DFT results

the Boltzmann equation for a metal (on r2SCAN's electron-phonon coupling, with PBEsol's spin-orbit correction) gives 211 MAX phase Ta₂AlC a mean free path of electrons at 300 K in r2SCAN, with any correction for spin-orbit coupling of 9.3 nm, a phonon-limited resistivity at 300 K of 15.99 μΩ cm, a resistivity at 300 K of a square wire 8 nm wide in r2SCAN, with any correction for spin-orbit coupling of 19.3 μΩ cm, a Drude lifetime of the electrons at 300 K in r2SCAN, with any correction for spin-orbit coupling of 13.0 fs, a ratio of the highest to the lowest resistivity by direction in r2SCAN, with any correction for spin-orbit coupling of 6.85 and a phonon-limited resistivity at 300 K along the best direction in r2SCAN, with any correction for spin-orbit coupling of 11.44 μΩ cm. Experimentally, it has a resistivity of 25.6 μΩ cm (ceramic).
DD-r2SCANH gives Ho₂O₂S (P3̄m1, trigonal) (remark: 4f levels left out) an excess of the least direct gap over the band gap by DD-r2SCANH of 0.21 eV.
HSE06 predicts that ordered PbTe₀.₅S₀.₅ (R3̄m, rhombohedral) has a theoretical band gap of 1.01 eV.
r2SCAN predicts that Sc₂S (P4/nmm, tetragonal) has a width of the hyperbolic range of photon energy of 0.00 eV, a chroma C* of 15, a lightness L* of 72, a redness a* of 7, a yellowness b* of 13 and a least plasma energy over polarisations of 2.13 eV.
isotropic Eliashberg theory in r2SCAN gives NaAu₄In₂ (I4/mcm, tetragonal) a superconducting temperature by isotropic Eliashberg theory in r2SCAN of 1.0 K.
Boltzmann equation in r2SCAN predicts that Cu₂BeGeSe₄ (I4̄, tetragonal) (temperature: 300) has a mean lattice thermal conductivity at 300 K by the Boltzmann equation in r2SCAN of 7.65 W/(m K), a lattice thermal conductivity in its worst direction at 300 K by the Boltzmann equation in r2SCAN of 7.62 W/(m K), a ratio of the best direction's lattice thermal conductivity to the worst's at 300 K by the Boltzmann equation in r2SCAN of 1.01, a mean width of the phonons, as a share of their frequency, at 300 K by the Boltzmann equation in r2SCAN of 1.60 % and a share of the lattice thermal conductivity that is tunnelling between modes at 300 K by the Boltzmann equation in r2SCAN of 1.40 %.
r2SCAN predicts that CaCuSi₂ (Cmcm, orthorhombic) has a density of 3.81 g/cm³, an energy above competing phases of 39 meV/atom, a cohesive energy of 4.26 eV/atom and a states at Fermi level of 0.26 per eV per atom.
r2SCAN predicts that Sc₅Si₆ (Cmmm, orthorhombic) has a shear modulus of 70 GPa and a Young's modulus of 172 GPa.
r2SCAN gives Na₂Er₂B₂SeO₁₀ (P2₁/c, monoclinic) an energy of formation of -2.53 eV per atom.
anisotropic Eliashberg theory in r2SCAN predicts that ZrTiC (Imma) has a superconducting temperature by anisotropic Eliashberg theory in r2SCAN of 0.0 K.
r2SCAN predicts that MnCoAl₅ (P4/mmm, tetragonal) (remark: the magnetic order is undecided) has a net moment of 0.50 μB per atom.
r2SCAN, from the optical spectrum predicts that rock salt NbN has a plasma energy of the free electrons of 10.01 eV. Measurements on NbN (Fm-3m) find a plasma energy of 7.17 eV (film, 295 K, Drude-Lorentz fit to published optical spectra).
r2SCAN predicts that Ca₃SnF₂ (Cmcm, orthorhombic) has an energy of formation of -2.50 eV per atom.
r2SCAN+rVV10 predicts that ordered TlTe₀.₇₅Se₀.₂₅ (I4/mcm, tetragonal) has an energy of formation of -0.28 eV per atom.
Boltzmann equation in the hybrid HSE06 gives RuAl3 (P42/mnm) a share of the lattice thermal conductivity that is tunnelling between modes at 300 K by the Boltzmann equation in HSE06 of 3.11 %, a ratio of the best direction's lattice thermal conductivity to the worst's at 300 K by the Boltzmann equation in HSE06 of 1.29, a lattice thermal conductivity in its worst direction at 300 K by the Boltzmann equation in HSE06 of 7.50 W/(m K), a mean width of the phonons, as a share of their frequency, at 300 K by the Boltzmann equation in HSE06 of 1.20 % and a mean lattice thermal conductivity in HSE06 at 300 K of 8.93 W/(m K).
r2SCAN gives a HfZr₅N₅(2 0 1̄) slab (C2/m, monoclinic) a surface energy of 1.65 J/m².
r2SCAN gives a Lu₃Fe₇Co₂(011̄8) slab (R3̄m, rhombohedral) a surface energy of 2.00 J/m².
r2SCAN+rVV10 gives Rb₃CuSe₂ (R3̄c, rhombohedral) a density of 3.56 g/cm³, an energy above competing phases of -4 meV/atom and a cohesive energy of 3.04 eV/atom.
AMSET (on r2SCAN's bands) predicts that Zn₂TeO₅ (P2₁, monoclinic) (wavelength: 193, thickness: 1200, diameter: 40, bias: 3, gap: HSE06, bands: semilocal) has a mobility of electrons in the photodiode of 74.2 cm²/(V s) and a mobility of holes in the photodiode of 3.3 cm²/(V s).
r2SCAN gives the (21-31) surface of Hf6ON2 (P-31m) a surface energy of 2.02 J/m².
r2SCAN, of the electrons alone, at long wavelengths predicts that KAgO (I4/mmm) has a birefringence of 0.228 and a refractive index of 1.911.
phonons at Γ and the response to a field (r2SCAN) predicts that AgInS₂ (Pna2₁, orthorhombic) has a static permittivity, as AMSET was given it of 9.4 and a polar phonon's effective energy of 33 meV.
Boltzmann equation in the hybrid HSE06 gives La2N2S (C2/c) a share of the lattice thermal conductivity that is tunnelling between modes at 300 K by the Boltzmann equation in HSE06 of 7.00 %, a ratio of the best direction's lattice thermal conductivity to the worst's at 300 K by the Boltzmann equation in HSE06 of 1.29, a lattice thermal conductivity in HSE06 at 300 K in the worst direction of 2.40 W/(m K), a mean width of the phonons, as a share of their frequency, at 300 K by the Boltzmann equation in HSE06 of 2.81 % and a mean lattice thermal conductivity at 300 K by the Boltzmann equation in HSE06 of 2.75 W/(m K).
r2SCAN predicts that MnSc2O4 (Fd-3m) has an energy of formation of -3.29 eV per atom.